First-principles data

[r2SCAN] BeO2 (space group Pa-3), -1% biaxial strain in the (001) plane (remark: without LO-TO splitting): highest phonon wavenumber at q = 0 (without LO–TO splitting) = 974 cm^-1
[PET-OMat-S (machine-learned potential)] Pt1 Ti2 W1 (space group Fm-3m): formation enthalpy = -0.52 eV atom⁻¹
[LDA] Ag1 Ba1 Sb1 (space group P-6m2): volume = 29.7 Å^3/atom; vs expt.: Ag1 Ba1 Sb1 (P63/mmc): volume 30.99 Å³/atom (diffraction)
[r2SCAN] La1 Mg2 Zn2 (space group I4/mmm), biaxially strained by -3% in the (110) plane (remark: doubtful): strain energy per atom = 13.48 meV atom⁻¹
[PBEsol] Ag5 Ba2 Bi1 Se6 (space group C2/m): volume = 24.9 Å^3/atom
[HSE06] Ra2LaMoO6 (space group Fm-3m), -1% biaxial strain in the (001) plane: density of states N(E) averaged over approximately EF ± 0.2 eV = 0.320 states/eV per atom, strain energy per atom = 2.975 meV atom⁻¹, avg. in-plane stress (+ = tension) = -3.027 GPa
[PBEsol] cubic perovskite CsCdCl3: νH = 0.304, longitudinal sound velocity vl (polycrystalline) = 3.734 km s⁻¹, S-wave velocity of the polycrystalline material = 1.983 km s⁻¹, Debye temperature (elastic) = 216.6 K
[PBEsol] Ag2 Cs1 Li1 Te2 (space group P-3m1) (remark: without LO-TO splitting): highest phonon wavenumber at q = 0 (without LO–TO splitting) = 223 cm^-1
[PBEsol] Li1 Na1 O4 Rb2 Zn2 (space group Cm): VRH shear modulus G = 24.41 GPa, VRH Young's modulus = 61.58 GPa, largest normal-mode wavenumber at the simulation cell's Brillouin-zone center = 608.7 cm^-1, mixing energy relative to RbLiZnO2 and RbNaZnO2 in the C2/m structure = 16.00 meV atom⁻¹, νH = 0.261, longitudinal sound velocity vl (polycrystalline) = 4.159 km s⁻¹
[r2SCAN+D4] zinc-blende BeSe (space group F-43m), external pressure of 10 GPa (remark: without LO-TO splitting): highest phonon wavenumber at q = 0 (without LO–TO splitting) = 579 cm^-1; vs expt.: BeSe (F-43m): highest zone-centre phonon 501 cm⁻¹ (film, Raman scattering)
[r2SCAN] Au2 Ba1 Ga2 Sn4 Sr1 (space group Amm2) (remark: without LO-TO splitting): highest phonon wavenumber at q = 0 (without LO–TO splitting) = 199 cm^-1
[AM05] Ba1 Bi1 F1 Mg1 (space group P4/nmm): volume = 26.4 Å^3/atom
[PET-OMat-S (machine-learned potential)] Nb1 Si1 Y1 (space group P4/nmm): wavenumber of the lowest-lying optical phonon at the Brillouin zone centre (negative if imaginary) = 122.5 cm^-1
[HSE06] BaHBrCl (space group Pm), -1% biaxial strain in the (001) plane: calculated electronic band gap = 6.29 eV
[HSE06] Be1 Ge1 N2 (space group I-42d), biaxially strained by -0.8% in the (100) plane: calculated direct gap Eg,dir = 4.455 eV; vs expt.: unstrained Be1 Ge1 N2 (Pmc21): band gap 4.9 eV (powder, diffuse reflectance)
[LDA] Ba2 Cd1 O3 (space group P-3m1): hole effective mass mh* harmonically averaged over directions = 0.933 m_0, VRH shear modulus G = 27.21 GPa, VRH Young's modulus = 74.98 GPa, stiffness matrix element C11 = 133.1 GPa, stiffness matrix element C12 = 99.02 GPa
[PET-OMat-S (machine-learned potential)] Cd1 Pb1 Sn2 Te4 (space group P2/m), -2.4% uniaxial deformation along [001]: wavenumber of the lowest-lying optical phonon at the Brillouin zone centre (negative if imaginary) = 15.70 cm^-1
[PBEsol] Cd2 Mg3 S1 Se4 (space group R3m): electron effective mass = 0.15 m_0
[PET-OMAD-S+D3(BJ) (machine-learned potential)] I1 S1 Sc1 (space group R-3m): stiffness matrix element C44 = 15.96 GPa, νH = 0.335
[PBEsol] Sr2BiO2 (space group I4/mmm): formation enthalpy = -1.67 eV atom⁻¹
[PET-OMat-S (machine-learned potential)] ZrAlSe (space group P4/nmm): VRH shear modulus G = 42.62 GPa, VRH Young's modulus = 111.1 GPa, stiffness matrix element C11 = 135.5 GPa, stiffness matrix element C12 = 110.3 GPa, stiffness matrix element C13 = 53.54 GPa, stiffness matrix element C33 = 145.9 GPa
[vdW-DF3-opt2] Cd2 Ga1 Na1 O4 (space group I-42m): volume = 14.7 Å^3/atom
[HSE06] c-TiS2, +2.25% shear deformation between [110] and [001]: calculated electronic band gap = 0.00 eV; vs expt.: unstrained TiS2 (P-3m1): band gap 0.2 eV (approximate, degenerate semiconductor)
[PBEsol] La1 Mo1 N3 (space group Pmc21) (remark: doubtful: it relaxed to a cell whose proportions differ from the given one's by over 8%): formation enthalpy = -1.01 eV atom⁻¹
[PBEsol+D3(BJ)] Cu1 In3 S2 Sb2 (space group P-4m2): formation enthalpy = -0.20 eV atom⁻¹
[r2SCAN] RuSn4P4 (space group P1) (remark: without LO-TO splitting): highest phonon wavenumber at q = 0 (without LO–TO splitting) = 361 cm^-1
[mBEEF] W2AgRh (space group Pmm2): volume = 14.9 Å^3/atom
[TASK] Ag1 Al2 Na1 S2 Te2 (space group C2): calculated electronic band gap = 3.25 eV
[r2SCANh] Au1 F6 Fe1 (space group R-3): largest local magnetic moment (spin contribution) = 4.145 μ_B
[rVV10] Br3 Cd4 Cl5 (space group Pm): formation enthalpy = -1.22 eV atom⁻¹
[r2SCAN] WPt3 (space group P4/mmm): formation enthalpy = -0.24 eV atom⁻¹
[LDA] TiMo3S2Se6 (space group P3m1), -1.5% biaxial strain in the (0001) plane: density of states N(E) averaged over approximately EF ± 0.4 eV = 0.172 states/eV per atom